| formula | space group | case | functional | remark | computed band gap [eV] | experiment |
|---|---|---|---|---|---|---|
| SnGeSSe3 | P3m1 | - | HSE06@PBE | - | 0.6 | - |
| AlNi | #12 | - | PBEsol | - | 0.0 | AlNi (CsCl structure, Pm-3m): band gap = 0 eV (metallic, no gap) |
| InAl5P6 | Cm | - | PBE | - | 1.8 | - |
| CdZn5O6 | Amm2 | - | r2SCAN+rVV10 | - | 0.3 | - |
| WGeSi | Cmmm | +2.4% biaxial strain in the (001) plane, other dimensions held | r2SCAN | - | 0.0 | - |
| BiO2 | #225 | - | r2SCAN+rVV10 | - | 0.0 | BiO2 (monoclinic, C2/c): optical gap = 2.0 eV (powder, UV-Vis diffuse reflectance) |
| HfO2 | #137 | - | HSE06 | - | 6.3 | HfO2 (phase not stated): band gap = 5.9 eV |
| Sn2STe | #8 | -3% strain along [100], no Poisson relaxation | revPBE | - | 0.0 | - |
| Ti3AlN | Pm-3m | - | r2SCAN | - | 0.0 | - |
| KTlO2 | #227 | - | PBE | - | 0.0 | - |
| PbZrO3 | Amm2 | - | GLLB-SC | - | 4.8 | - |
| Si2GeSn | P3m1 | at 4 GPa | HSEsol | - | 0.4 | - |
| InGa5P3Sb3 | Cm | - | rSCAN | doubtful: so small a gap may close between the k-points | 0.1 | - |
| Ti3TaIrCu5 | #38 | P = 8 GPa | PBEsol | - | 0.0 | - |
| Sr2ZrRuO6 | #87 | +0.5% uniaxial deformation along [100] | PBE | - | 0.0 | - |
| YSc2Ga2N5 | #44 | keeping the YSc2In2N5 lattice | LDA | - | 0.8 | - |
| Ti2HfCN2 | #71 | P = 12 GPa | vdW-DF-C09 | - | 0.0 | - |
| SiGeO4 | P21 | -3% biaxial strain in the (001) plane | RPBE | - | 4.4 | - |
| MoSSe | P-6m2 | -0.8% biaxial strain in the (0001) plane | PBE+SOC | - | 0.7 | MoSSe (P3m1): band gap = 1.96 eV (film, 1 layer, 13 K, scanning tunnelling spectroscopy) |
| WMoS3Se | #8 | +1.5% (100) biaxial strain | PBE+D3(BJ) | - | 0.7 | - |
| monoclinic Na2CO3 | - | -1% (010) biaxial strain | HSE06@PBE | - | 6.1 | - |
| Mo4Cr4CN7 | P3m1 | +1.6% biaxial strain in the (0001) plane | PBE | doubtful | 0.0 | - |
| Ga2Al3P5 | I-4m2 | at 3 GPa | BLYP+D3(BJ) | - | 1.7 | - |
| FeAlN2O8 | C2 | - | B3LYP | - | 3.3 | - |